Simulation summary

We ran r²SCAN on orthorhombic SnPb3Se2Te2 [#42] (remark: doubtful: the gap is so narrow that the bands may be inverted) and found that its conduction-band effective mass is 0.19 m₀. We ran r²SCAN+SOC on orthorhombic ScRhAgAu [#47] and found that its electronic density of states near the Fermi level (within about 0.2 eV) is 0.132 states/eV per atom. We ran PBEsol on cubic Ir2SnPb3 [#224] (remark: doubtful: the k-mesh, or the interpolation on it, may be too coarse; without LO-TO splitting) and found that its maximum zone-center phonon frequency (no LO-TO splitting) is 141 cm-1. When rhombohedral MgHg2Zn2O5 [#160] is calculated with HLE17, the conduction-band effective mass is 0.16 m₀. When rhombohedral Cd7S4Se3 [#160] is calculated with PBEsol, the ΘD (elastic) is 200.2 K. We ran HSE06 on hexagonal CsCdP [#194] and found that its calculated electronic band gap is 0.9 eV. We ran PBEsol on monoclinic MgZn2STeSe [#5] and found that its wavenumber of the lowest-lying optical phonon at the Brillouin zone centre (negative if imaginary) is 54.25 cm-1, its mean high-frequency relative permittivity is 6.667 and its n_avg (long-wavelength limit, mean over directions) is 2.582. We ran PBEsol on Mg2SnSiN4 [I-42m] (at 4 GPa) and found that its wavenumber of the lowest-lying optical phonon at the Brillouin zone centre (negative if imaginary) is 199.7 cm-1, its mean high-frequency relative permittivity is 5.347, its n_avg (long-wavelength limit, mean over directions) is 2.312 and its ne − no is -0.185. When rhombohedral Li2MgZnN2 [#160] (shear strain of +4.5% between the [11-20] and [1-100] directions) is calculated with r²SCAN (remark: without LO-TO splitting), the maximum zone-center phonon frequency (no LO-TO splitting) is 570 cm-1. We ran PBEsol on Mo3Ni2 [C2/m] (on the lattice of Fe3Ni2) (remark: without LO-TO splitting) and found that its maximum zone-center phonon frequency (no LO-TO splitting) is 403 cm-1. When trigonal Ti3NbGa2N2 [#156] is calculated with HISS, the electronic density of states near the Fermi level (within about 0.2 eV) is 0.326 states/eV per atom. When tetragonal ordered Hg0.5Zn0.5Te [#115] ((001) in-plane biaxial strain of -1.5%) is calculated with Stillinger-Weber (force field), the E_strained − E_unstrained is 2.713 meV per atom and the mean biaxial stress (tension positive) is -0.922 GPa. When CaGe2O5 [P-1] (+1% biaxial strain in the (100) plane) is calculated with r²SCAN (remark: without LO-TO splitting), the maximum zone-center phonon frequency (no LO-TO splitting) is 857 cm-1. When CsTl2NbTe4 [I-42m] is calculated with LAK (remark: doubtful), the conduction-band effective mass is 0.97 m₀. We ran HSE06 on Heusler Co2FeSi (-1.2% axial strain in the [001] direction) and found that its wavenumber of the lowest-lying optical phonon at the Brillouin zone centre (negative if imaginary) is 255.1 cm-1. We ran HISS on Ta3Pb [Cmcm] and found that its electronic density of states near the Fermi level (within about 0.2 eV) is 0.413 states/eV per atom. We ran TASK on trigonal Mg3Zn3S4Se2 [#156] and found that its calculated direct gap Eg,dir is 3.414 eV. When Sn3Si5GeC3 [Cm] (+3% biaxial strain in the (001) plane, other dimensions held) is calculated with PET-OMAD-S (machine-learned potential), the wavenumber of the lowest-lying optical phonon at the Brillouin zone centre (negative if imaginary) is 99.60 cm-1. We ran PET-MAD-S 1.6 (machine-learned potential) on tetragonal ordered Hf0.75Zr0.25C [#123] and found that its volume is 13 A^3/atom. We ran r²SCAN on Hg2SeS [C2/m] and found that its volume is 25 A^3/atom. We ran r²SCAN+D3(BJ)-ATM on orthorhombic Ca2Si3 [#71] and found that its electronic density of states near the Fermi level (within about 0.2 eV) is 0.401 states/eV per atom, its isotropically averaged Drude plasma energy is 5.585 eV and its direction-averaged ρλ is 13.17 10⁻¹⁶ Ω m². When triclinic ordered Si0.5Ge0.5O2 [#1] (+1% biaxial (100) strain at constant perpendicular cell length) is calculated with HSE06, the calculated electronic band gap is 6.4 eV. We ran r²SCAN on HfO2 [P42/nmc] (remark: without LO-TO splitting) and found that its maximum zone-center phonon frequency (no LO-TO splitting) is 676 cm-1. As measured, HfO2 (P21/c) has a highest zone-centre phonon of 773 cm⁻¹ (Raman scattering). We ran r²SCAN on RbKS5 [Cm] (at 3 GPa) and found that its wavenumber of the lowest-lying optical phonon at the Brillouin zone centre (negative if imaginary) is 59.80 cm-1, its mean high-frequency relative permittivity is 4.175 and its n_avg (long-wavelength limit, mean over directions) is 2.043. We ran HSE12s on monoclinic Mo3Cu [#10] (at the lattice parameters of Mo3Ag) and found that its electronic density of states near the Fermi level (within about 0.2 eV) is 0.579 states/eV per atom and its average Fermi velocity is 4.473 10⁵ m/s. We ran OFR2 on tetragonal Ir2CoGa [#123] (remark: not the ground state) and found that its volume is 13 A^3/atom. We ran PBEsol on trigonal K3Nb2BiO9 [#164] and found that its C33 is 270.1 GPa, its C44 is 127.3 GPa, its Voigt-Reuss-Hill Poisson ratio ν_VRH is 0.234, its longitudinal sound speed in the polycrystalline material is 7.407 km s⁻¹, its transverse wave speed cT in a polycrystalline solid is 4.367 km s⁻¹ and its ΘD (elastic) is 609.2 K. When orthorhombic HfNbTi2N4 [#65] is calculated with PBEsol, the heat of formation is -1.7 eV atom⁻¹. We ran LDA on orthorhombic MoZrTa2Si2 [#42] and found that its heat of formation is -0.6 eV atom⁻¹. When rhombohedral RbSnAs [#160] is calculated with rMS-RPBEl, the volume is 36 A^3/atom. When L21 Co2MnSn is calculated with PET-OMat-S (machine-learned potential), the volume is 13 A^3/atom. Experiment gives it a volume of 13.57 Å³/atom (diffraction). We ran HISS on TaMoW2 [Fm-3m] (remark: without LO-TO splitting) and found that its maximum zone-center phonon frequency (no LO-TO splitting) is 239 cm-1.